First-principles data

[BEEF-vdW] copper(II) oxide (CuO) (P42/mmc, no. 131): lowest optical phonon at the zone centre (negative if imaginary) = 166.4 cm⁻¹
[SevenNet-0 (machine-learned potential)] CdTlAs3O6 (R3, no. 146) (remark: without LO-TO splitting): highest zone-center phonon frequency = 774 cm-1
[PBEsol+SOC] Cs2Na2HgAs2 (R-3m, no. 166): bulk modulus = 15 GPa
[GGA-PBEsol] ZrHfTiO (Immm, no. 71): formation energy = -1.48 eV/atom
[PET-OMAD-S (machine-learned potential)] Ta3W5 (I-4m2): elastic constant C44 = 88.50 GPa, Poisson's ratio (Hill average) = 0.346, longitudinal speed of sound in a polycrystal = 4.418 km/s, transverse speed of sound in a polycrystal = 2.144 km/s, elastic Debye temperature = 282.8 K
[r²SCAN] strontium molybdenum trioxide (SrMoO3) (C2/m, no. 12): calculated band gap = 0.00 eV
[MACE-MPA-0+D3(BJ) (machine-learned potential)] BaCO3 (R3m): volume = 15.6 Å³/atom; vs experiment: BaCO3 (Pnma): volume 15.22 Å³/atom (diffraction)
[r2SCAN+D4] HgBe4S5 (I-4m2), -2% uniaxial strain along [110]: mean electronic relative permittivity = 5.686, long-wavelength refractive index (mean over directions) = 2.385
[HSE] ordered Mg0.5Zn0.5O (R3m, no. 160), external pressure of 2 GPa: calculated smallest direct gap = 3.302 eV; vs experiment: Mg0.5Zn0.5O (alloy, P63mc): band gap 4.5 eV (film)
[r²SCAN] Ag4Al3 (Immm, no. 71), (001) plane strained biaxially by +1%: longest distance from Ag to its first shell of neighbours = 3.005 Å, strain normal to the (001) plane = -0.771 %
[vdW-DF2] Ta5Rh (P4/mmm): calculated band gap = 0.00 eV
[WC] Ti2VC (P63/mmc, no. 194): calculated band gap = 0.00 eV
[DFT-LDA] NiIn2 (Fm-3m): density of states within about 0.2 eV of the Fermi level = 0.428 states/eV per atom, mean Fermi velocity = 9.994 10⁵ m/s, shear modulus (Hill average) = 42.04 GPa, Young's modulus (Hill average) = 111.0 GPa, elastic constant C11 = 166.8 GPa, elastic constant C12 = 71.57 GPa
[GFN1-xTB (tight binding)] Al6As5Sb (C222): elastic Debye temperature = 297.7 K
[OFR2] ZrCuGe2 (P4/nmm, no. 129): volume = 16.2 Å³/atom
[r²SCAN] MgSc2ZrO6 (R3, no. 146) (remark: without LO-TO splitting): highest zone-center phonon frequency = 665 cm-1
[PET-OMat-S (machine-learned potential)] YRh2NiB (P4/mmm, no. 123) (remark: without LO-TO splitting): highest zone-center phonon frequency = 526 cm-1
[DFT-LDA] Pd3Ag (C2/m, no. 12): calculated band gap = 0.00 eV
[r²SCAN] C49-titanium disilicide, (100) plane strained biaxially by -2%: lattice constant a = 3.570 Å, lattice constant b = 13.24 Å, lattice constant c = 3.493 Å, density = 4.184 g/cm³, mean distance to the nearest neighbour = 2.474 Å, shortest distance from Ti to its first shell of neighbours = 2.558 Å; vs experiment: TiSi2 (Cmcm): a = 3.55, b = 13.49, c = 3.55 Å (film, X-ray diffraction, on the paper's own axes); unstrained TiSi2 (C49, Cmcm): density 3.9 g/cm³
[GGA-PBEsol] Mg2CdSc6Hg3 (Cmmm, no. 65), lattice fixed to that of Mg2CdSc6Zn3: density of states within about 0.4 eV of the Fermi level = 0.988 states/eV per atom
[GGA-PBEsol] inverse Heusler Fe2NiSi: lowest optical phonon at the zone centre (negative if imaginary) = 233.3 cm⁻¹
[r2SCAN+rVV10] MgZrNi2 (Fm-3m): volume = 14.8 Å³/atom
[BEEF-vdW] Cd2Zn2SeS3 (C2, no. 5): mean electron effective mass = 0.13 m_e
[HSE] ScCdPd4 (F-43m, no. 216) (remark: without LO-TO splitting): highest zone-center phonon frequency = 314 cm-1